With DD-RSH-CAM, we obtain for NaAlS2 (Pna21) a computed energy band gap of 5.9 eV.
Calculations on Rb2CoH5 (Fmm2) with r²SCAN yield a volume of 19 Å³/atom.
Calculations on potassium beryllium fluoroborate (R-3c) with r2SCAN+rVV10 yield an incompressibility of 55 GPa. When KBe2(BO3)F2 (R-3c) is measured, the bulk modulus is 31 GPa (synchrotron powder XRD to 10.2 GPa).
With HSE, we obtain for calcium silicon nitride (Pna2_1) a computed energy band gap of 4.8 eV. In experiments on CaSiN2 (orthorhombic, Pbca), the optical gap is 4.16 eV (powder, diffuse reflection spectrum).
Calculations on NaFeO3 (R-3) with GGA-PBEsol yield an O p character of the valence band edge of 73 %.
With DD-r2SCANH with spin-orbit coupling, we obtain for Cs3SbS2F4 (P1) an offset of the lowest direct gap above the band gap computed with DD-r²SCANH of 0.00 eV.
With PBEsol+U+V, we obtain for KLaTc2O6 (Pmma) (element: Tc) an average U value from linear response theory of 4.98 eV, a metal–ligand Hubbard ⟨V⟩ (LR) of 1.23 eV and a d character of the VBM (PBEsol+U+V) of 35 %.
Calculations on lithium metaborate (Pna2_1) with G0W0 with the Bethe-Salpeter equation (from r2SCAN) yield an energy of the lowest-lying direct excitonic state at the G₀W₀+BSE level of 10.59 eV and a computed exciton binding energy included in the optical gap of 1.40 eV.
With r²SCAN, we obtain for ScHfIr8 (Amm2) a G of 168 GPa and a tensile modulus of 425 GPa.
With GGA-PBE, we obtain for Ce2Os3Ir (P63/mmc) a computed energy band gap of 0.0 eV.
Calculations on Cs3Co2O5 (Pm) (transition: Curie) with r2SCAN+U fit to orders yield a mean-field TC from exchange constants fitted to the energies of magnetic configurations of 1037 K, a Curie–Weiss temperature ΘCW from exchange parameters fitted to magnetic orderings of -1102 K and a magnon band width W_mag (fit to spin configurations) of 132 meV.
With r²SCAN, we obtain for lead(II) carbonate (R-3c) a heat of formation of -1.5 eV/atom. Experiment gives PbCO3 (cerussite, Pnma) a formation enthalpy of -1.449 eV/atom (298.15 K).
Calculations on NaBiTc2O6 (R32) with HSE yield a computed smallest valence-to-conduction band separation at the same k-point of 2.65 eV and a ρ_calc of 7.43 g/cm³.
Calculations on SrCa3 (Fm-3m) with GGA-PBE yield a magnetic moment of 0.0 μB/atom.
With r²SCAN, we obtain for Mn3RhAl4 (P4/mmm) a heat of formation of -0.5 eV/atom.
Calculations on MgPdAl2 (Fm-3m) with r²SCAN yield a heat of formation of -0.3 eV/atom.